First-principles data

| compound | space group | case | method | remark | result | measured |
|---|---|---|---|---|---|---|
| K2HfCl2I4 | No. 12 | -2.4% uniaxial strain along [001] | PBEsol | without LO-TO splitting | top zone-centre optical mode 290 cm⁻¹ | - |
| ZrMo2O8 | Pmn21 | - | PET-MAD-S 1.6 (machine-learned potential) | - | average volume per atom 18 Å3/atom | volume 17.87 Å³/atom (diffraction) |
| La-Rh-Sn compound LaRhSn3 | No. 107 | - | r2SCAN | - | average volume per atom 25 Å3/atom | - |
| CdZnSeTe | R3m | on the lattice of HgZnSeTe | PBEsol | - | average nearest-neighbor distance 2.592 Å; Cd-site bond length averaged over the 4 nearest neighbours 2.715 Å | - |
| Ag2SiS3 | Cc | - | HSE06 | - | compression modulus 53 GPa | - |
| K2SeCl4 | No. 139 | - | vdW-DF2 | doubtful | m_e* 0.83 mₑ | - |
| SnPbGe3Si3 | No. 6 | -1% biaxial strain in the (001) plane | OFR2 | - | calculated electronic band gap 0.0 eV | - |
| Ca-Al compound CaAl | No. 63 | - | HSE06 | doubtful: it includes the strain energy of another functional's geometry | E_form -0.2 eV atom⁻¹ | - |
| MgBeGe2P4 | No. 82 | - | HSE06 | - | calculated electronic band gap 1.9 eV | - |
| LaAg3Al2 | Cmmm | - | HISS+SOC | - | calculated electronic band gap 0.0 eV | - |
| Li-Sc-In compound LiSc2In | No. 63 | - | r2SCAN+rVV10+SOC | - | DOS near E_F (about ±0.2 eV) 0.859 states/eV per atom | - |
| Cd3N2 | C2/m | - | HSEsol | - | calculated electronic band gap 0.0 eV | - |
| Na2N2C2SO | No. 6 | - | rVV10 | - | E_form -0.7 eV atom⁻¹ | - |
| Na3SbS2Se2 | Fmm2 | - | PBEsol | - | reciprocal of the direction-averaged inverse hole effective mass 0.744 mₑ; modulus of rigidity (Hill average) 9.80 GPa; E_VRH 25.49 GPa; Voigt-Reuss-Hill Poisson ratio ν_VRH 0.301; longitudinal wave speed c_L in a polycrystal 3.116 km s⁻¹ | - |
| CsTlGeCl5Br | Imm2 | - | r2SCAN | - | calculated electronic band gap 2.1 eV | - |
| In2AlN3 (indium aluminum nitride) | No. 164 | +0.8% biaxial strain in the (0001) plane | LDA | - | calculated electronic band gap 1.1 eV | - |